DFT results

We ran DFT (r2SCAN) on ZnDyCsTe3 (Cmcm, no. 63) (remark: 4f levels left out) and found that its calculated Eg is 1.77 eV. In experiments on it, the band gap is 2.12 eV (approximate value). We ran r2SCAN+U on SrLaCr2O6 (P1) and found that its calculated Eg is 0.24 eV. When Mn2LiO4 (P-3m1, no. 164) is calculated with r2SCAN+U, the calculated Eg is 0.70 eV. Measurements on Mn2LiO4 (Fd-3m) find a band gap of 1.2 eV. We ran hybrid DFT (HSE06) on FeMnAc2O6 (P-1, no. 2) and found that its calculated Eg is 2.41 eV. We ran DFT (r2SCAN) on GaMgLi2 (F-43m, no. 216) and found that its calculated Eg is 0.00 eV. When NaScP2S6 (Fdd2) is calculated with hybrid DFT (HSE06), the calculated Eg is 3.76 eV. When TaRh2SbO8 (Imm2, no. 44) is calculated with DFT (r2SCAN), the calculated Eg is 0.88 eV. We ran DFT (r2SCAN) on ordered Ba0.45Sr0.55O (R-3m, no. 166) and found that its calculated Eg is 2.31 eV. We ran hybrid DFT (HSE06) on Be7Ca2N6 (R3, no. 146) and found that its calculated Eg is 3.69 eV. When Cu3K3P2 (R-3m, no. 166) is calculated with hybrid DFT (HSE06), the calculated Eg is 2.08 eV. When CuPS (Cm, no. 8) is calculated with HSEsol, the calculated Eg is 0.95 eV. When CaCs2P2O7 (Cm, no. 8) is calculated with hybrid DFT (HSE06), the calculated Eg is 6.82 eV.